DFT results

cubic gallium antimonide (GaSb) (space group Pa-3), (001) slab, 7.5 Å thick layer | PBE | E_vac − E_VBM 4.4 eV [observed: GaSb (F-43m): ionisation energy 4.8 eV (photoemission threshold)]
monoclinic Hg3S2Se (space group Cm), (010) slab, 19.0 Å thick layer | HSE06 | EA 5.0 eV
monoclinic ordered In0.25Al0.75As (space group Cm), (010) slab, 10.2 Å thick layer | LDA | E_vac − E_VBM 5.3 eV
CuPt-ordered Ga0.5Al0.5As (space group R3m), substitutional Si on the Al site (SiAl), 1 out of 7 | PBEsol | lattice parameter along the a axis 4.008 Å | average distance from the dopant site to its 4 nearest neighbors 2.400 Å | relative change in mean atomic volume -0.046 %
orthorhombic Ca-Ag compound CaAg (space group Cmcm), (001) slab, 9.1 Å thick layer | LDA | work function φ 3.3 eV
CuPt-ordered Ga2PAs (space group R3m), (11-20) surface, 6.0 Å film | WC+SOC | calculated minimum direct band gap 0.603 eV [observed: GaP0.5As0.5 (alloy, F-43m): smallest direct gap 2.04 eV (polycrystal, 1e+17 carriers per cm³, 300 K, electroreflectance)]
AlIn3N4 (space group Pm-3m) | r2SCAN+D3(BJ) | volume 12 Å^3/atom
α-cristobalite SiO2 (space group P41212), neutral native O interstitial (O_i), 24-atom cell, Si-rich growth conditions | PBE+D4 (remark: doubtful: it includes the strain energy of another functional's geometry) | defect formation enthalpy ΔHf 6.1 eV
hexagonal Rh-Ru compound RhRu3 (space group P-6m2) | PBEsol | lattice parameter along the a axis 2.690 Å | length of lattice vector c 8.530 Å | mass per unit volume 12.62 g/cm3 | ⟨dNN⟩ 2.621 Å | average nearest-neighbor distance around Ru (CN = 12) 2.658 Å
rhombohedral ordered In0.5Ga0.5N (space group R3m), (11-20) slab, 8.5 Å thick layer | HSE06@PBE | E_vac − E_VBM 6.1 eV
trigonal chromium iron telluride (CrFeTe2) (space group P-3m1), (10-10) slab, 3.5 Å thick layer | PBE | work function φ 4.2 eV
Fe3Al (space group Fm-3m), (110) surface, 6.1 Å film | LDA (remark: doubtful: it includes the strain energy of another functional's geometry) | surface energy σ 2.7 J/m²
tetragonal CdTeMoO6 (space group P-421m), ultrathin sheet, 1-layer | HSE06@PBE | EA 4.3 eV
trigonal ordered Mg0.5Zn0.5Se (space group P3m1), neutral interstitial H (H_i), 36 atoms per supercell, pure elements as reference | MACE-MPA-0 (machine-learned potential) | defect formation enthalpy ΔHf 1.3 eV
hexagonal yttrium gold germanide (YAuGe) (space group P63mc), (11-20) slab, 6.7 Å thick layer | r2SCAN | work function φ 4.2 eV
rutile WO2 (space group P42/mnm), (100) surface, 15.0 Å film | PBE | N(E) within ~0.2 eV of EF 0.255 states/eV per atom
3R-CuAlO2, substitutional Ge on the Al site (GeAl), biaxial ε∥ = +0.8% on (0001), doping level 1/7 | MACE-MPA-0+D3(BJ) (machine-learned potential) | energy of substitution 4.2 eV
monoclinic sodium gold oxide (NaAuO2) (space group C2/m), (100) slab, 11.9 Å thick layer | LDA | calculated band gap 0.8 eV
MoPt2-type VPt2, (001) slab, 4.2 Å thick layer | PBE | ⟨dNN⟩ 2.735 Å | vertical distance between the film's topmost and bottommost nuclei 2.794 Å | separation of the closest pair of atoms 2.735 Å
Ce2NiSi3 (space group P-6m2), (11-20) surface, 6.0 Å film | r2SCAN (remark: doubtful: it includes the strain energy of another functional's geometry) | surface energy σ 1.5 J/m²
NaCl-type SrSe | GLLB-SC | calculated band gap 4.3 eV [observed: band gap 3.81 eV (single crystal, optical spectra)]
C (space group Fd-3m), (111) surface, 10.3 Å film, hydrogen-capped | r2SCAN+rVV10 | calculated minimum direct band gap 3.094 eV [observed: bulk C (diamond, Fd-3m): smallest direct gap 7.2 eV (298 K)]
magnesium aluminum silicide (MgAl2Si2), slab model of the (11-20) surface, ca. 8 Å thick, in the ordered crystal's own setting, outermost Al sites occupied by Sn | PBEsol | ⟨dNN⟩ 2.601 Å | thickness t measured between outermost atomic centres 6.799 Å | nearest-neighbor distance between a substituted site and the rest of the film 2.701 Å
rhombohedral gallium aluminum oxide (GaAlO3) (space group R3c), (11-20) slab, 9.8 Å thick layer | HSE06@PBE | calculated minimum direct band gap 3.976 eV [observed: GaAlO3 (alloy, R-3c): band gap 6.45 eV (film, XPS energy-loss onset)]